* Ga3As2Sb (P3m1), on the lattice of In3As2Sb: rSCAN density of states within about 0.2 eV of the Fermi level 0.044 states/eV per atom
* ScTlS2 (P63/mmc): GW (G₀W₀@PBEsol) calculated smallest direct gap 2.915 eV
* Ba2ZrTiO6 (P4/mmm), +2% uniaxial strain along [110]: WC energy relative to the unstrained cell 4.397 meV/atom, uniaxial stress, positive in tension 5.097 GPa
* pyrochlore Mn2Y2O7, no spin: PBE+U (remark: doubtful: it includes the strain energy of another functional's geometry) energy relative to the ferromagnetic start 3416 meV per Mn atom
* MnPS3, sheet, -0.75% biaxial strain in its plane: DFT-PBE ionization energy 5.2 eV
* LiSi2N3 (Cmc21), +1.12% shear strain between [100] and [001]: PET-OMat-S (machine-learned potential) energy relative to the unstrained cell 0.419 meV/atom, shear stress 1.189 GPa
* Hf3P2S3 (P-62m): DFT-r2SCAN (remark: doubtful: it includes the strain energy of another functional's geometry) formation energy -1.3 eV/atom
* ordered Hf0.5Ti0.5Si2 (F222): DFT-PBE density of states within about 0.2 eV of the Fermi level 0.347 states/eV per atom
* MgGeN2 (P3m1): PBEsol+D3 (remark: doubtful: the gap is so narrow that the bands may be crossed or inverted) calculated band gap 0.1 eV; vs observed: MgGeN2 (Pna21): band gap 4.28 eV (film, optical transmittance)
* YPt2 (Fd-3m): DFT-r2SCAN bulk modulus 173 GPa
* ordered Ta3Ge0.5Si0.5 (Pm-3): r2SCAN+rVV10 (remark: doubtful: it includes the strain energy of another functional's geometry) formation energy -0.2 eV/atom
* ordered W0.5Mo0.5S1.5Se0.5 (P3m1), -0.8% biaxial strain in the (0001) plane: rev-vdW-DF2 calculated smallest direct gap 1.144 eV